First-principles data

We ran DFT-PBE on monoclinic AlGaCu2O4 [P2/m] (under 2.5 GPa pressure) and found that its volume is 10.7 A^3/atom.
When HfNbP2 [P-6m2] is calculated with DFT-PBEsol, the volume is 16.7 A^3/atom.
We ran DFT-r2SCAN on orthorhombic HgCd2S3 [Imm2] and found that its lowest zone-centre optic mode frequency (negative when imaginary) is 30.53 1/cm.
We ran GFN1-xTB (tight binding) on hexagonal GaAs [P63/mmc] and found that its volume is 19.8 A^3/atom. When GaAs (F-43m) is measured, the volume is 22.59 Å³/atom (diffraction).
We ran r2SCAN+rVV10 on rhombohedral GeBi2Te4 [R3m] (-3% isotropic strain within the (0001) plane) and found that its volume is 31.8 A^3/atom. Measurements on unstrained GeBi2Te4 (R-3m) find a volume of 29.61 Å³/atom (diffraction).
When Ca3NAs [Pm-3m] is calculated with DFT-r2SCAN, the lowest zone-centre optic mode frequency (negative when imaginary) is 95.61 1/cm.
We ran DFT-PBEsol on trigonal Ta2HfN3 [P-3m1] (using the HfZr2N3 cell parameters) and found that its density of states within about 0.2 eV of the Fermi energy is 0.396 states/eV per atom.
When orthorhombic ScLaO3 [Pnma] (ε = +4.5% along [100], all other strain components zero) is calculated with DFT-r2SCAN, the strain energy Es is 20.52 meV per atom and the stress along the uniaxial loading direction (positive for tension) is 10.61 GPa.
When orthorhombic SnGeHf2O8 [Cmm2] (under 8 GPa pressure) is calculated with DFT-PBE, the distance from germanium to the furthest atom in its first coordination sphere is 1.931 angstrom and the volume change is -3.620 %.
When VSiC2 [P63mc] (-2.25% uniaxial strain along [1-100]) is calculated with MACE-MPA-0 (machine-learned potential), the strain energy Es is 4.001 meV per atom and the stress along the uniaxial loading direction (positive for tension) is -4.984 GPa.
When In3Ga3N4Sb2 [P3m1] is calculated with rVV10, the length of lattice vector a is 3.309 angstrom, the unit-cell edge length c is 23.75 angstrom, the ρ_calc is 6.293 g cm⁻³ and the average nearest-neighbor distance ⟨dNN⟩ is 2.277 angstrom.
When Hf2S2SeTe [Pm] is calculated with PBE+D3(BJ), the volume is 24.1 A^3/atom.
We ran EAM (force field) on orthorhombic Al6TaTi [Cmmm] and found that its bulk elastic modulus is 96 GPa.
We ran DFT-PBEsol on tetragonal ZrHfO4 [P-4m2] and found that its length of lattice vector a is 3.576 angstrom, its unit-cell edge length c is 5.172 angstrom, its ρ_calc is 8.380 g cm⁻³ and its average nearest-neighbor distance ⟨dNN⟩ is 2.067 angstrom.
We ran DFT-PBE on monoclinic Cu7InO4 [C2/m] and found that its CBM effective mass is 0.22 m_e.
When monoclinic MoZrO5 [Pm] is calculated with DFT-PBE, the minimum first-shell distance around Mo is 1.773 angstrom and the distance from molybdenum to the furthest atom in its first coordination sphere is 2.226 angstrom.
We ran DFT (LDA) on monoclinic Sn4S7Se [Cm] (-1% [001] uniaxial strain) and found that its directionally averaged hole effective mass (harmonic mean) is 0.564 m_e, its strain energy Es is 0.831 meV per atom and its stress along the uniaxial loading direction (positive for tension) is -1.225 GPa.
We ran PBE0@PBE on 2H-SiC (+0.5% isotropic strain within the (0001) plane) and found that its calculated Eg is 3.92 eV. In the lab, unstrained SiC (2H, P63mc) shows a band gap of 3.2 eV.
We ran DFT-r2SCAN on monoclinic ZrHfN2O [Cm] (+4.5% isotropic strain within the (010) plane) and found that its length of lattice vector a is 14.30 angstrom, its b lattice parameter is 3.185 angstrom, its unit-cell edge length c is 8.549 angstrom, its ρ_calc is 8.167 g cm⁻³, its average nearest-neighbor distance ⟨dNN⟩ is 2.152 angstrom and its minimum first-shell distance around Hf is 2.067 angstrom.
When trigonal Mg2HgSeTe2 [P3m1] is calculated with DFT-PBEsol, the calculated Eg is 0.38 eV.
We ran DFT-PBE on Os2InZn4Ga [R-3m] and found that its ρ_calc is 11.22 g cm⁻³, its average nearest-neighbor distance ⟨dNN⟩ is 2.643 angstrom, its length of lattice vector a is 4.420 angstrom, its unit-cell edge length c is 21.68 angstrom and its ⟨dNN⟩ (In site, 8-fold coordination) is 2.762 angstrom.
When Bi2Te2Se [R-3m] (-1.5% biaxial strain in the (0001) plane) is calculated with LDA (VWN) (remark: doubtful: the gap is so narrow that the bands may be crossed or inverted), the calculated direct gap Eg,dir is 0.095 eV. In the lab, unstrained Bi2Te2Se (R-3m) shows a band gap of 0.3 eV.
We ran DFT-r2SCAN on tetragonal Ti3SrBa2O9 [P4mm] (-2.4% isotropic strain within the (001) plane) and found that its CBM effective mass is 0.71 m_e.
When orthorhombic Al3As2Sb [C2221] is calculated with PET-OMat-S+D3(BJ) (machine-learned potential), the E_form is -0.27 eV per atom.